DFT results

1. Ba<sub>5</sub>Sr<sub>2</sub>MgZn<sub>2</sub> (space group P4/mbm): DFT-r2SCAN volume 47.4 Å3/atom
2. ZrV<sub>4</sub>Mo (space group F-43m): DFT-r2SCAN volume 15.2 Å3/atom
3. Sr<sub>4</sub>Ca<sub>2</sub>Bi<sub>5</sub> (space group Ibam): r2SCAN+rVV10 volume 34.6 Å3/atom
4. La<sub>3</sub>CuAl<sub>3</sub> (space group C2/m): DFT-r2SCAN volume 24.8 Å3/atom
5. K<sub>6</sub>VBr<sub>8</sub> (space group Fm-3m): r2SCAN+U+rVV10 volume 35.7 Å3/atom
6. AgV<sub>2</sub>Br<sub>8</sub> (space group C2/m): r2SCAN+U+rVV10 volume 31.0 Å3/atom
7. Ti<sub>3</sub>VRu<sub>4</sub> (space group Pmmm): DFT-r2SCAN volume 14.2 Å3/atom
8. KPrP<sub>4</sub>O<sub>12</sub> (space group P2<sub>1</sub>): DFT-r2SCAN volume 13.9 Å3/atom; vs observed: volume = 13.73 Å³/atom (296 K, diffraction)
9. Ti<sub>3</sub>Ni<sub>2</sub>Rh (space group P4/mmm): DFT-r2SCAN volume 13.9 Å3/atom
10. K<sub>2</sub>SrCu(NO<sub>2</sub>)<sub>6</sub> (space group Fmmm): r2SCAN+U volume 13.4 Å3/atom; vs observed: volume = 13.56 Å³/atom (diffraction)
11. β-Cu<sub>2</sub>P<sub>2</sub>O<sub>7</sub>: DFT-r2SCAN volume 11.0 Å3/atom; vs observed: volume = 10.91 Å³/atom (diffraction)
12. Tl<sub>2</sub>NpF<sub>6</sub> (space group Cmcm): DFT-r2SCAN volume 17.4 Å3/atom